Simulation summary

crystal; space group; case; theory; remark; result; lab value
CaRu2GeAs; I4mm; -; r2SCAN; -; intrinsic resistivity at 300 K 30.4 μΩ-cm; -
Fe₆Co₂NiPd₃; No. 12; -; PET-OMat-S (machine-learned potential); -; bulk modulus B 159 GPa; -
TiPtCoAl; No. 216; -; LDA; not the ground state; net magnetic moment μ 0.18 μB per atom; -
W₂Sn₂Te₅Se₃; No. 6; -; HSE06; -; density of states within about 0.4 eV of the Fermi energy 0.284 states/eV per atom; -
θ-MnN; I4/mmm; +3% uniaxial strain along [110]; PBEsol+SOC; -; net magnetic moment μ 0.00 μB per atom; -
Ca₂SbBr; No. 123; -; PBEsol; without LO-TO splitting; highest phonon wavenumber at q = 0 (without LO–TO splitting) 204 cm⁻¹; -
HfCoCuSi₂; No. 119; -; r2SCAN; -; "crystallographic density Dx 8.769 g/cm^3; ⟨dNN⟩ 2.393 Å; a-axis lattice constant 3.683 Å; unit-cell parameter c 9.973 Å; mean distance between the cobalt site and the 8 closest atoms 2.442 Å"; -
MgVSi; P4/nmm; at 4 GPa; SCAN; -; calculated electronic band gap 0.00 eV; -
CdMg₅S₅Se; No. 156; -; HSEsol; -; calculated electronic band gap 3.22 eV; -
Ga₃BN₂P₂; No. 115; -; LDA; -; frequency of the lowest Γ-point optical mode (negative values denote imaginary frequencies) 119.1 cm⁻¹; -
Zr₃Ti₃Ge₂Si; No. 189; -; PBEsol+DMFT; -; "maximum PM-phase persistent d-shell moment 0.139 μ_B; maximum instantaneous local moment of a d shell 1.633 μ_B; ratio of the quasiparticle effective mass to the band mass 1.110"; -
VPt₂S₃Se₃; No. 156; -; r2SCAN+rVV10; without LO-TO splitting; highest phonon wavenumber at q = 0 (without LO–TO splitting) 343 cm⁻¹; -
Ta3Hg; Pm-3n; -; SevenNet-l3i5 (machine-learned potential); -; frequency of the lowest Γ-point optical mode (negative values denote imaginary frequencies) -43.29 cm⁻¹; -
TiSn; No. 194; with the lattice vectors of TiGe; HSE06; -; calculated electronic band gap 0.00 eV; -
LaPd₂Cd; No. 166; -; PBEsol; -; "density of states within about 0.2 eV of the Fermi energy 0.528 states/eV per atom; average Fermi velocity 4.854 10⁵ m/s; isotropic shear modulus μ (Hill approximation) 28.22 GPa; modulus of elasticity (Hill average) 75.81 GPa; c11 134.4 GPa; c12 75.26 GPa"; -
Tl2SiCl6; Fm-3m; -; r2SCAN; -; heat of formation -1.26 eV per atom; -
Li₄CuAsBrCl; No. 44; -; r2SCAN; -; calculated electronic band gap 1.28 eV; -
CaMgSn; No. 216; -; PBEsol+D3(BJ); -; calculated direct gap Eg,dir 1.316 eV; -
Na₃HF₂; No. 164; -; r2SCAN; -; heat of formation -2.06 eV per atom; -
Sc₃In₂AlN₆; No. 164; -; TASK; -; electron effective mass m* 0.63 m_e; -
VNiSi; No. 74; -; PBEsol; -; "frequency of the lowest Γ-point optical mode (negative values denote imaginary frequencies) 120.8 cm⁻¹; λep 0.292; electron mean free path at 300 K 4.067 nm"; -
InSb₃N₂As₂; No. 156; -; PET-MAD-S 1.6 (machine-learned potential); -; heat of formation 0.37 eV per atom; -
L12 FePd₃; -; pressure: 10 GPa; WC; -; net magnetic moment μ 1.08 μB per atom; FePd3 (Pm-3m) at ambient pressure: saturation moment per atom 1.09 μB (experimental moment per formula unit)
Bi₄Sb₂Se₃; No. 164; with the lattice vectors of Bi₄As₂Se₃; HSE06+D3; -; calculated direct gap Eg,dir 0.817 eV; -